DFT results

Calculations on L-SbOF (space group Pnma) with r2SCAN+rVV10 yield a shear modulus μ of 22 GPa and a Young's modulus of 54 GPa.
With r2SCAN meta-GGA, we obtain for triclinic Li2Ca4Si4O13 (space group P-1, no. 2) a shear modulus μ of 50 GPa and a Young's modulus of 125 GPa.
Calculations on Eu3V2O7 (space group I4/mmm) with r2SCAN meta-GGA yield a shear modulus μ of 91 GPa and a Young's modulus of 233 GPa.
With r2SCAN meta-GGA, we obtain for tetragonal GdNiIn5 (space group P4/mmm, no. 123) a shear modulus μ of 30 GPa and a Young's modulus of 78 GPa.
With r2SCAN meta-GGA, we obtain for LiNi4Al3 (space group P4/mmm) a shear modulus μ of 69 GPa and a Young's modulus of 176 GPa.
With r2SCAN meta-GGA, we obtain for orthorhombic Y4PbS2 (space group Cmcm, no. 63) a shear modulus μ of 26 GPa and a Young's modulus of 70 GPa.
With r2SCAN meta-GGA, we obtain for orthorhombic AgAuSe (space group Cmcm, no. 63) a shear modulus μ of 11 GPa and a Young's modulus of 29 GPa.
With r2SCAN meta-GGA, we obtain for Nb4NiSn2 (space group I4/mcm) a shear modulus μ of 63 GPa and a Young's modulus of 161 GPa.
Calculations on ilmenite CdTiO3 (space group R-3) with r2SCAN+rVV10 yield a shear modulus μ of 58 GPa and a Young's modulus of 157 GPa. When CdTiO3 (perovskite, Pnma) is measured, the shear modulus is 98 GPa (isotropic aggregate value).
With r2SCAN meta-GGA, we obtain for hexagonal Mg2RhGe (space group P6_3/mmc, no. 194) a shear modulus μ of 57 GPa and a Young's modulus of 143 GPa.
With r2SCAN meta-GGA, we obtain for CuVO3 (space group C2/c) a shear modulus μ of 11 GPa and a Young's modulus of 29 GPa.
Calculations on monoclinic Al2Se3 (space group Cc, no. 9) with r2SCAN meta-GGA yield a shear modulus μ of 24 GPa and a Young's modulus of 58 GPa.
With r2SCAN meta-GGA, we obtain for monoclinic VMn3P4 (space group Pm, no. 6) (ISPIN = 1) a shear modulus μ of 135 GPa and a Young's modulus of 332 GPa.
Calculations on tetragonal Ra3SiO5 (space group I4/mcm, no. 140) with r2SCAN meta-GGA yield a shear modulus μ of 33 GPa and a Young's modulus of 87 GPa.
With r2SCAN meta-GGA, we obtain for tetragonal Fe3Ir2 (space group I4/mmm, no. 139) a shear modulus μ of 108 GPa and a Young's modulus of 279 GPa.
With r2SCAN meta-GGA, we obtain for hexagonal NaCl (space group P6_3/mmc, no. 194) a shear modulus μ of 6 GPa and a Young's modulus of 16 GPa. In experiments on NaCl (rock salt, Fm-3m), the shear modulus is 14.5 GPa (300 K, Hill average of measured single-crystal elastic constants, Brillouin scattering) and the Young's modulus is 40 GPa.
With r2SCAN meta-GGA, we obtain for SmCoGa4 (space group Cmcm) a shear modulus μ of 55 GPa and a Young's modulus of 139 GPa.
With r2SCAN meta-GGA, we obtain for Zr6C2N (space group P-3m1) a shear modulus μ of 53 GPa and a Young's modulus of 141 GPa.
Calculations on tetragonal MgZnSnO4 (space group P4_322, no. 95) with r2SCAN meta-GGA yield a shear modulus μ of 75 GPa and a Young's modulus of 194 GPa.
With r2SCAN meta-GGA, we obtain for monoclinic Zn3V2TeO10 (space group P2_1/c, no. 14) a shear modulus μ of 25 GPa and a Young's modulus of 68 GPa.
With r2SCAN+rVV10, we obtain for MgHg4Se5 (space group I-4m2) a shear modulus μ of 13 GPa and a Young's modulus of 36 GPa.
Calculations on monoclinic Rb2Pb2Se3 (space group C2/c, no. 15) with r2SCAN+rVV10 yield a shear modulus μ of 9 GPa and a Young's modulus of 23 GPa.
With r2SCAN meta-GGA, we obtain for triclinic Ca16VSi7O32 (space group P1, no. 1) a shear modulus μ of 52 GPa and a Young's modulus of 134 GPa.
Calculations on monoclinic ordered CsSe0.5S0.5 (space group P2_1/c, no. 14) with r2SCAN+rVV10 yield a shear modulus μ of 6 GPa and a Young's modulus of 15 GPa.
With r2SCAN+rVV10, we obtain for gamma-Ca2SiO4 a shear modulus μ of 53 GPa and a Young's modulus of 136 GPa. As measured, Ca2SiO4 (phase not stated) has a Young's modulus of 140 GPa.
Calculations on hexagonal Li2BaAu3 (space group P6/mmm, no. 191) with r2SCAN+rVV10 yield a shear modulus μ of 17 GPa and a Young's modulus of 47 GPa.
With r2SCAN meta-GGA, we obtain for tetragonal Sc2Mg2Co (space group I4/mmm, no. 139) a shear modulus μ of 43 GPa and a Young's modulus of 103 GPa.
Calculations on orthorhombic HfNbB4 (space group Immm, no. 71) with r2SCAN meta-GGA yield a shear modulus μ of 229 GPa and a Young's modulus of 539 GPa. Measurements on Nb0.5Hf0.5B2 (alloy, P6/mmm) find a Young's modulus of 586 GPa (97.4% dense, micro-indentation at 3 N).
Calculations on tetragonal VTe4 (space group P4/mcc, no. 124) with r2SCAN+rVV10 yield a shear modulus μ of 21 GPa and a Young's modulus of 54 GPa.
Calculations on monoclinic In2GeSe4 (space group C2/m, no. 12) with r2SCAN meta-GGA yield a shear modulus μ of 23 GPa and a Young's modulus of 59 GPa.
Calculations on monoclinic KGd(CO3)2 (space group C2/c, no. 15) with r2SCAN meta-GGA yield a shear modulus μ of 25 GPa and a Young's modulus of 65 GPa.
Calculations on tetragonal TaTe4 (space group P4/mcc, no. 124) with r2SCAN+rVV10 yield a shear modulus μ of 25 GPa and a Young's modulus of 62 GPa.